MnGeO$_{3}$ ilmenite, 10 GPa / r2SCAN / lattice constant a: 4.953 Å / lattice constant c: 14.04 Å / density: 5.863 g/cm³ / mean distance to the nearest neighbour: 1.893 Å / shortest distance from Mn to its first shell of neighbours: 2.049 Å / longest distance from Mn to its first shell of neighbours: 2.267 Å; vs observed: MnGeO3 (R-3) at ambient pressure: a = 5.015, c = 14.324 Å (X-ray diffraction); MnGeO3 (orthopyroxene (enstatite type), Pbca) at ambient pressure: density = 4.777 g/cm³ (X-ray lattice constants)
Pb$_{4}$GeSeTe$_{4}$ in R3m, biaxial ε$_{∥}$ = +0.8%, (0001) plane / PBEsol / lattice constant a: 4.455 Å / lattice constant c: 54.22 Å / density: 7.970 g/cm³ / mean distance to the nearest neighbour: 3.086 Å / shortest distance from Se to its first shell of neighbours: 2.961 Å / longest distance from Se to its first shell of neighbours: 3.017 Å